When triclinic TiSn2SiO8 (P-1) is calculated with rigid-ion Morse (force field), the VRH shear modulus G is 124.1 GPa, the E_Hill is 316.6 GPa, the ν (Hill average) is 0.276, the isotropic aggregate VP is 8.351 km/s, the aggregate shear-wave velocity VS is 4.644 km/s and the Debye temperature (elastic) is 700.6 K. When rhombohedral Ga5PAs4 (R3m) is calculated with SevenNet-0+D3(BJ) (machine-learned potential), the VRH shear modulus G is 26.95 GPa, the E_Hill is 71.32 GPa, the ν (Hill average) is 0.323, the Vickers hardness (empirical model) is 4.070 GPa, the isotropic aggregate VP is 4.515 km/s and the aggregate shear-wave velocity VS is 2.308 km/s. When rock-salt HfC (Fm-3m) is calculated with PET-OMAD-S (machine-learned potential), the VRH shear modulus G is 160.0 GPa, the E_Hill is 388.8 GPa, the elastic tensor component C11 is 513.5 GPa, the elastic tensor component C12 is 84.03 GPa, the elastic tensor component C44 is 131.2 GPa and the ν (Hill average) is 0.215. Measurements on it find a shear modulus of 193 GPa (polycrystal, 298 K, C/Hf 0.967, adjusted to zero porosity), a Young's modulus of 424 GPa (rock salt), a C11 of 500 GPa, a C12 of 114 GPa (B1 NaCl, 298 K), a C44 of 180 GPa and a Poisson's ratio of 0.17 (298 K). We ran r2SCAN+rVV10 on trigonal HfTiS4 (P-3m1) and found that its VRH shear modulus G is 28.71 GPa, its E_Hill is 69.60 GPa, its elastic tensor component C11 is 155.9 GPa, its elastic tensor component C12 is 31.31 GPa and its elastic tensor component C13 is 9.13 GPa. We ran MACE-MPA-0 (machine-learned potential) on B2 RhFe (Pm-3m) and found that its VRH shear modulus G is 59.65 GPa, its E_Hill is 162.6 GPa, its elastic tensor component C11 is 229.5 GPa, its elastic tensor component C12 is 182.5 GPa, its elastic tensor component C44 is 109.1 GPa and its ν (Hill average) is 0.363. Experimentally, it has a Young's modulus of 170 GPa (measured Young's modulus). We ran PET-OMat-S (machine-learned potential) on Ba2AlNbO6 (P4/mmm) and found that its VRH shear modulus G is 100.1 GPa, its E_Hill is 245.9 GPa, its elastic tensor component C11 is 280.5 GPa, its elastic tensor component C12 is 89.42 GPa, its elastic tensor component C13 is 99.80 GPa and its elastic tensor component C33 is 221.7 GPa. We ran DFT (PBEsol) on cubic ScCd3C (Pm-3m) (using the ScAg3C cell parameters) and found that its VRH shear modulus G is 48.79 GPa, its E_Hill is 133.7 GPa, its elastic tensor component C11 is 261.9 GPa, its elastic tensor component C12 is 127.7 GPa and its elastic tensor component C44 is 39.32 GPa. When cubic perovskite LaAlO3 is calculated with MACE-MPA-0 (machine-learned potential), the VRH shear modulus G is 124.3 GPa, the E_Hill is 309.1 GPa, the elastic tensor component C11 is 334.1 GPa, the elastic tensor component C12 is 133.6 GPa, the elastic tensor component C44 is 143.6 GPa and the ν (Hill average) is 0.243. When trigonal BAlAs2 (P3m1) is calculated with DFT (PBE), the VRH shear modulus G is 57.86 GPa, the E_Hill is 141.2 GPa, the elastic tensor component C11 is 158.4 GPa, the elastic tensor component C12 is 40.02 GPa and the elastic tensor component C13 is 34.10 GPa. When trigonal PbSi3Ge4 (P3m1) is calculated with PET-OMAD-S (machine-learned potential), the VRH shear modulus G is 33.35 GPa, the E_Hill is 85.17 GPa, the elastic tensor component C11 is 111.4 GPa, the elastic tensor component C12 is 43.31 GPa, the elastic tensor component C13 is 32.21 GPa and the elastic tensor component C33 is 134.6 GPa. We ran SevenNet-0 (machine-learned potential) on triclinic GeSSe (P1) (remark: doubtful: it relaxed to a cell whose proportions differ from the given one's by over 8%) and found that its VRH shear modulus G is 8.84 GPa, its E_Hill is 22.24 GPa, its highest phonon frequency at q = 0 for the cell used in the calculation is 348.5 1/cm, its E − E(I212121 ordering) is -0.511 meV atom⁻¹, its ν (Hill average) is 0.258 and its isotropic aggregate VP is 2.703 km/s. When trigonal SrAlSnH (P3m1) is calculated with PET-OMAD-S (machine-learned potential), the VRH shear modulus G is 28.93 GPa, the E_Hill is 70.57 GPa, the elastic tensor component C11 is 104.8 GPa, the elastic tensor component C12 is 31.59 GPa, the elastic tensor component C13 is 23.55 GPa and the elastic tensor component C33 is 45.23 GPa. When BaBe3O4 (P-62c) is calculated with DFT (PBE), the VRH shear modulus G is 76.05 GPa, the E_Hill is 191.6 GPa, the elastic tensor component C11 is 265.6 GPa, the elastic tensor component C12 is 90.73 GPa and the elastic tensor component C13 is 55.80 GPa. We ran revPBE+D3(BJ) on rhombohedral MgSnN2 (R3m) and found that its VRH shear modulus G is 50.84 GPa, its E_Hill is 133.1 GPa, its elastic tensor component C11 is 211.1 GPa, its elastic tensor component C12 is 86.74 GPa, its elastic tensor component C13 is 56.66 GPa and its elastic tensor component C33 is 222.9 GPa. When fcc Ir is calculated with SevenNet-0 (machine-learned potential), the VRH shear modulus G is 64.70 GPa, the E_Hill is 181.7 GPa, the elastic tensor component C11 is 372.4 GPa, the elastic tensor component C12 is 289.0 GPa and the elastic tensor component C44 is 86.84 GPa. Measurements on Ir (Fm-3m) find a shear modulus of 210 GPa (fcc, 293 K), a Young's modulus of 510 GPa (in tension), a C11 of 580 GPa (single crystal, 300 K), a C12 of 242 GPa (single crystal, 300 K) and a C44 of 256 GPa (single crystal, 300 K). We ran GFN1-xTB (tight binding) on Ti (Fm-3m) and found that its VRH shear modulus G is 61.58 GPa, its E_Hill is 162.9 GPa, its elastic tensor component C11 is 222.6 GPa, its elastic tensor component C12 is 118.5 GPa, its elastic tensor component C44 is 68.90 GPa and its ν (Hill average) is 0.323. In experiments on Ti (P63/mmc), the shear modulus is 43.8 GPa (293 K, isotropic aggregate). In experiments on Ti (hcp, P63/mmc), the Young's modulus is 110 GPa and the Poisson's ratio is 0.34. When antifluorite Mg2Sn (Fm-3m) (on the lattice of Mg2Pb) is calculated with WC, the VRH shear modulus G is 26.50 GPa, the E_Hill is 64.39 GPa, the elastic tensor component C11 is 68.58 GPa, the elastic tensor component C12 is 22.19 GPa, the elastic tensor component C44 is 28.96 GPa and the ν (Hill average) is 0.215. Experiment gives unstrained Mg2Sn (Fm-3m) a shear modulus of 34.2 GPa (single crystal, isotropic average of measured single-crystal elastic constants), a C11 of 82 GPa, a C12 of 20.8 GPa (sound velocities) and a C44 of 36.6 GPa. We ran rev-vdW-DF2 on NaCl-type TlI and found that its VRH shear modulus G is 6.72 GPa, its E_Hill is 17.78 GPa, its relative energy E_rel (reference: Cmcm structure) is 2.94 meV atom⁻¹ and its ν (Hill average) is 0.323. We ran PBEsol+D3(BJ) on NaCl-type AgI and found that its VRH shear modulus G is 16.41 GPa, its E_Hill is 44.85 GPa, its elastic tensor component C11 is 96.26 GPa, its elastic tensor component C12 is 35.72 GPa and its elastic tensor component C44 is 10.62 GPa. In the lab, AgI (wurtzite, P63mc) shows a shear modulus of 4.39 GPa (298 K, Hill average of measured single-crystal constants, ultrasonic pulse). In the lab, AgI (β, P63mc) shows a Young's modulus of 12 GPa. When tetragonal Ag2CaNI (P4/mmm) is calculated with PET-MAD-S 1.6 (machine-learned potential), the VRH shear modulus G is 24.88 GPa, the E_Hill is 65.85 GPa, the elastic tensor component C11 is 90.78 GPa, the elastic tensor component C12 is 64.75 GPa, the elastic tensor component C13 is 38.58 GPa and the elastic tensor component C33 is 96.33 GPa. When rhombohedral Mg2HfSiO6 (R3) is calculated with r2SCAN+D3(BJ), the VRH shear modulus G is 104.0 GPa, the E_Hill is 260.0 GPa, the elastic tensor component C11 is 376.3 GPa, the elastic tensor component C12 is 152.9 GPa and the elastic tensor component C13 is 78.93 GPa. We ran MACE-MPA-0 (machine-learned potential) on monoclinic TaZr4Ti3Si8 (Pm) and found that its VRH shear modulus G is 98.37 GPa and its E_Hill is 243.6 GPa. We ran DFT (PBE) on tetragonal Ga2NP (P-4m2) and found that its VRH shear modulus G is 63.75 GPa, its E_Hill is 158.2 GPa, its elastic tensor component C11 is 197.7 GPa, its elastic tensor component C12 is 36.82 GPa, its elastic tensor component C13 is 71.87 GPa and its elastic tensor component C33 is 157.2 GPa. When orthorhombic LiGaSe2 (Ima2) is calculated with SevenNet-l3i5 (machine-learned potential), the VRH shear modulus G is 13.31 GPa, the E_Hill is 35.14 GPa, the highest phonon frequency at q = 0 for the cell used in the calculation is 426.4 1/cm, the E − E(R3m ordering) is -39.02 meV atom⁻¹, the ν (Hill average) is 0.320 and the isotropic aggregate VP is 3.522 km/s. We ran GFN1-xTB (tight binding) on cubic InN and found that its VRH shear modulus G is 30.81 GPa, its E_Hill is 81.62 GPa, its elastic tensor component C11 is 110.4 GPa, its elastic tensor component C12 is 61.00 GPa and its elastic tensor component C44 is 35.71 GPa. We ran SevenNet-0 (machine-learned potential) on NiZnTe2 (R3m) and found that its VRH shear modulus G is 8.60 GPa, its E_Hill is 24.14 GPa, its elastic tensor component C11 is 58.28 GPa, its elastic tensor component C12 is 37.85 GPa, its elastic tensor component C13 is 30.26 GPa and its elastic tensor component C33 is 65.31 GPa. When rhombohedral NiWF6 (R-3) is calculated with DFT (PBE) (remark: doubtful), the VRH shear modulus G is 21.42 GPa, the E_Hill is 56.75 GPa, the elastic tensor component C11 is 76.01 GPa, the elastic tensor component C12 is 31.42 GPa, the elastic tensor component C13 is 46.69 GPa and the elastic tensor component C33 is 95.63 GPa. We ran DFT (PBEsol) on cubic LiGaF4 (P-43m) and found that its VRH shear modulus G is 11.73 GPa, its E_Hill is 32.42 GPa, its elastic tensor component C11 is 49.50 GPa, its elastic tensor component C12 is 43.79 GPa and its elastic tensor component C44 is 26.95 GPa. When cubic Ba2ZrHfO6 (Fm-3m) (using the Ba2ZrTiO6 cell parameters) is calculated with DFT (PBEsol), the VRH shear modulus G is 121.3 GPa, the E_Hill is 307.9 GPa, the elastic tensor component C11 is 441.9 GPa, the elastic tensor component C12 is 112.4 GPa and the elastic tensor component C44 is 98.68 GPa. We ran MACE-MPA-0 (machine-learned potential) on CdTiCo6C2 (P4/mmm) and found that its VRH shear modulus G is 87.38 GPa, its E_Hill is 229.7 GPa, its elastic tensor component C11 is 359.9 GPa, its elastic tensor component C12 is 125.8 GPa, its elastic tensor component C13 is 127.8 GPa and its elastic tensor component C33 is 372.6 GPa. When tetragonal ZnO (P42/mnm) is calculated with DFT-LDA, the VRH shear modulus G is 34.50 GPa, the E_Hill is 95.94 GPa, the elastic tensor component C11 is 166.0 GPa, the elastic tensor component C12 is 116.1 GPa and the elastic tensor component C13 is 135.6 GPa. When ZnO (wurtzite, P63mc) is measured, the Young's modulus is 124 GPa. When ZnO (zincite, P63mc) is measured, the shear modulus is 46.3 GPa (298 K, isotropic average, constant electric field). We ran PET-OMat-S (machine-learned potential) on Li6CSe (P-6m2) and found that its VRH shear modulus G is 17.94 GPa, its E_Hill is 46.10 GPa, its elastic tensor component C11 is 69.13 GPa, its elastic tensor component C12 is 43.39 GPa, its elastic tensor component C13 is 1.62 GPa and its elastic tensor component C33 is 91.51 GPa.